First-principles data

formula	space group	system	method	remark	result	expt.
Yb	Fm-3m	-	revTPSS	-	longitudinal sound velocity 2.06 km s⁻¹; S-wave velocity V_S 1.15 km s⁻¹; Debye characteristic temperature 104 K	Yb (fcc, Fm-3m): longitudinal speed of sound = 1820 m/s, or 1.82 km/s; Yb (phase not stated): Debye temperature = 120 K (low temperature limit)
C15 NdIr2	-	-	revPBE+D3	-	mean atomic volume 18 Å3/atom	volume = 18.33 Å³/atom (diffraction)
KPb2Cl5	P21/c	-	DFT (LDA)	-	frequency of the highest optical mode at Γ with LO–TO splitting 232 cm-1	-
α-Cd3P2	-	-	r2SCANh	-	mean atomic volume 24 Å3/atom	Cd3P2 (Pn-3m): volume = 22.25 Å³/atom (diffraction)
B1 PbS	-	-	rev-vdW-DF2	-	zone-centre transverse optical phonon frequency 66.5 cm-1	zone-centre TO phonon = 67 cm⁻¹ (NaCl type, 77 K)
Ba3NiTa2O9	P-3m1	-	r2SCAN+D4	-	length of lattice vector a 5.746 angstrom; lattice constant c 7.070 angstrom	a = 5.755, c = 7.075 Å (1:2 ordered hexagonal perovskite)
rock salt AgF	-	-	rev-vdW-DF2	-	zone-centre transverse optical phonon frequency 182 cm-1	zone-centre TO phonon = 5.1 THz, or 170 cm⁻¹ (NaCl structure)
Bi2ZnB2O7	Pba2	-	r2SCAN+D3	-	elastic constant C33 186 GPa; elastic constant C44 60.9 GPa; elastic constant C66 48.9 GPa	-
C14 NbMn2	-	-	HSE06+D3	-	mean atomic volume 15 Å3/atom	-
Na2Zn3(SeO3)4	C2/c	-	DFT (LDA)	-	formation energy -1.4 eV/atom	-
chalcopyrite MnGeP2	-	-	BLYP	-	mean atomic volume 22 Å3/atom	-
2H graphite (C)	-	-	HSEsol	-	mean atomic volume 9 Å3/atom	volume = 8.82 Å³/atom (diffraction)
CsErZnSe3	Cmcm	on the r2SCAN+rVV10 structure	an optimally tuned hybrid	4f levels left out	calculated VBM–CBM gap 3.8 eV	optical gap = 2.56 eV (for the face normal to the 10.9 Å axis, at an unstated temperature, by optical absorption, on a single crystal)
AlB2-type NbB2	P6/mmm	-	DFT-PBEsol	-	formation energy -0.8 eV/atom	formation enthalpy = -59 kcal/mol, or -0.853 eV/atom (298 K)
γ-CuBr	F-43m	-	PBEsol, Reuss's bound at 300 K, on the crystal relaxed again in that	-	B_0 52 GPa	bulk modulus = 39 GPa (zincblende)
sillenite-type Bi12GeO20	-	-	vdW-DF2	-	formation energy -1.4 eV/atom	-
CsDyZnTe3	Cmcm	-	r2SCAN0	-	length of lattice vector a 4.411 angstrom; cell length b 17.060 angstrom; lattice constant c 11.681 angstrom	a = 4.384, b = 16.709, c = 11.619 Å (153 K, diffraction, on the paper's own axes)
wurtzite ZnO	P63mc	-	vdW-DF2	-	formation energy -1.7 eV/atom	formation enthalpy = -348 kJ/mol (zincite, 298 K)
CdI2-type CoBr2	-	-	revTPSS	it relaxed far from the starting structure	length of lattice vector a 3.732 angstrom; lattice constant c 7.765 angstrom	a = 3.728 Å (CdI2 type)
Na2SO3	P-3	-	DFT-HSE06	-	length of lattice vector a 5.474 angstrom; lattice constant c 6.154 angstrom	a = 5.451, c = 6.152 Å (hexagonal)
Zr5Ge3	P63/mcm	-	r2SCAN+D3	-	mean atomic volume 20 Å3/atom	-
Ca(OH)2	P-3m1	-	rev-vdW-DF2	-	length of lattice vector a 3.582 angstrom; lattice constant c 4.828 angstrom	a = 3.586, c = 4.88 Å (Cd(OH)2 type, 133 K, neutron diffraction)
alpha-Na2B4O7	P-1	-	rev-vdW-DF2	-	formation energy -2.5 eV/atom	formation enthalpy = -786.6 kcal/mol (298 K, crystalline)
sulvanite Cu3VS4	P-43m	-	optB88-vdW	without LO-TO splitting	highest Γ-point phonon frequency 428 cm-1	-
Rb3Nb2AsSe11	Cc	-	PBE0	-	length of lattice vector a 15.290 angstrom; cell length b 13.795 angstrom; lattice constant c 10.194 angstrom; lattice parameter β 98.50 deg	-
BaMn2P2	I4/mmm	-	RPBE	in its own antiferromagnetic order	net spin moment 0.0 μB per atom	-
rock-salt TaC	Fm-3m	-	optB86b-vdW	-	elastic constant C33 756 GPa; elastic constant C44 178 GPa; elastic constant C66 178 GPa	C44 = 190 GPa (B1, single crystal, neutron data)
Hf2SnC MAX phase	P63/mmc	-	HSE06+D3	-	mean atomic volume 17 Å3/atom	-
half-Heusler LuPtBi	-	-	DFT (LDA)	-	mean atomic volume 23 Å3/atom	-
TlAgSe2	P-31m	-	r2SCAN+D4	-	formation energy 0.1 eV/atom	-
LiZnP	F-43m	-	BLYP	-	length of lattice vector a 5.852 angstrom	a = 5.751 Å (powder, X-ray diffraction)
Co2Al5	P63/mmc	-	HSE06+D3	-	length of lattice vector a 7.476 angstrom; lattice constant c 7.415 angstrom	a = 7.68 Å (hP28)